| Compound | Space group | measured | Functional | Cell volume per atom [Å3/atom] |
|---|---|---|---|---|
| KVP2O7 | P21/c | volume = 13.21 Å³/atom (diffraction) | r²SCAN+U | 13.3 |
| Ca2MgMn2O8·2H2O | P-1 | - | r²SCAN+U | 10.3 |
| C10H12N2O8S2 | P-1 | volume = 10.53 Å³/atom (diffraction) | r²SCAN+rVV10 | 10.0 |
| BiSbTeO6 | P-31c | - | r²SCAN | 14.4 |
| BaLaPt | P-3m1 | - | r²SCAN+rVV10 | 41.4 |
| Ba3Te2S | Immm | - | r²SCAN+rVV10 | 39.5 |
| BaSr4O5 | C2/m | - | r²SCAN | 18.0 |
| ordered FrI0.25Br0.75 | Cmmm | - | r²SCAN+rVV10 | 52.4 |
| La4Ag3Zn2 | P-3m1 | - | r²SCAN | 25.6 |
| Ba4SrAu | P21/m | - | r²SCAN | 54.1 |
| SrHfNi10 | Pmmm | - | r²SCAN | 13.2 |
| RhIr2Si2 | P-3m1 | - | r²SCAN | 14.0 |
| Ag3Ga3Sn | P63/mmc | - | r²SCAN | 19.7 |
| Ta6O13(TeO3)2 | P63/m | - | r²SCAN+rVV10 | 12.8 |
| K2VBr4F2 | I4/mmm | - | r²SCAN+U+rVV10 | 25.8 |
| La12Co5In | Immm | - | r²SCAN | 28.6 |
| C14H7ClN4O5 | P-1 | - | r²SCAN+rVV10 | 10.5 |
| B2 CaTl | - | volume = 28.47 Å³/atom (diffraction) | r²SCAN | 28.7 |
| Ca2CuGa3Al4 | P-4m2 | - | r²SCAN | 19.2 |
| C9H8ClCoN3O3 | Cc | - | r²SCAN+rVV10 | 10.9 |
| PbAt4O12 | P-1 | - | r²SCAN | 15.9 |
| Cu2OSe | Cmcm | - | r²SCAN | 13.9 |
| TlSrMnCl6 | P-3 | - | r²SCAN+U+rVV10 | 28.0 |
| RbCu2RhCl8 | P-3 | - | r²SCAN+rVV10 | 22.9 |